DFT results

cubic cadmium telluride, +1.5% [110] uniaxial strain; RS-DDH; calculated band gap 1.42 eV; vs experiment: unstrained CdTe (F-43m): band gap 1.49 eV (300 K)
CrB-type YGe [Cmcm], -2.4% [100] uniaxial strain; DFT (r2SCAN); lowest optical phonon at the zone centre (negative if imaginary) 110.0 cm⁻¹
tetragonal ZnCd4In2S8 [I-4m2]; DFT (r2SCAN); volume 24.7 Å³/atom
tetragonal Ti2Ge [I4/mmm]; DFT (r2SCAN); resistivity from phonons at 300 K (in the basal plane) 44.95 μΩ cm; resistivity from phonons at 300 K (along c) 55.85 μΩ cm; electron-phonon coupling constant λ 0.829; electrons' mean free path at 300 K 2.664 nm
hexagonal CaCdOSe [P63mc]; MACE-MPA-0 (machine-learned potential); elastic constant C44 27.63 GPa; Poisson's ratio (Hill average) 0.300; longitudinal speed of sound in a polycrystal 4.471 km/s; transverse speed of sound in a polycrystal 2.391 km/s; elastic Debye temperature 286.3 K
tetragonal iridium oxide (IrO2) [P42/mnm], -1% [100] uniaxial strain; HISS; density of states within about 0.2 eV of the Fermi level 0.358 states/eV per atom; energy relative to the unstrained cell 0.435 meV/atom; uniaxial stress, positive in tension -1.334 GPa
orthorhombic MgPd5 [Cmmm], +2.4% biaxial (001) strain at constant perpendicular cell length; PET-MAD-S 1.6 (machine-learned potential) (remark: without LO-TO splitting); highest zone-center phonon frequency 237 cm-1
cubic MgPd2 [Fd-3m]; DFT (PBEsol); volume 16.6 Å³/atom
tetragonal Sc3Ir2Cu [P4/mmm]; DFT (r2SCAN); density 9.624 g/cm³; mean distance to the nearest neighbour 2.780 Å; lattice constant a 3.175 Å; lattice constant c 9.976 Å; mean distance from the Cu site to its 14 nearest neighbours 2.993 Å
InAl3P4 [P-43m], on the lattice of InAl3As4; hybrid DFT (HSE06); calculated band gap 2.52 eV
orthorhombic TaIr [Cmmm], in the VIr lattice; HSE12s; lowest optical phonon at the zone centre (negative if imaginary) 126.8 cm⁻¹
Sc2Ti4C3 [C2/m]; DFT (r2SCAN); density of states within about 0.2 eV of the Fermi level 0.627 states/eV per atom
monoclinic scandium tantalate (ScTaO4) [P21/c]; DFT (PBEsol); elastic Debye temperature 562.9 K
monoclinic ordered GaP0.25As0.75 [Pm]; DFT (r2SCAN); density 5.026 g/cm³; mean distance to the nearest neighbour 2.407 Å; lattice constant a 6.520 Å; lattice constant b 3.956 Å; lattice constant c 6.848 Å; β of the conventional cell 90.01 °
rhombohedral Ti2GaN [R-3m], [1-100]–[0001] shear strain: +2.25%; PBEsol+DMFT; largest lasting moment of a d shell in the paramagnet 0.102 μB; largest instantaneous moment of a d shell 1.548 μB; mass enhancement of the quasiparticles 1.193
MgGeO3 [R32], on the lattice of MgSiO3; B3PW91; calculated band gap 6.35 eV; vs experiment: unstrained MgGeO3 (Pbca): optical gap 5.68 eV (polycrystal, 295 K, diffuse reflectance)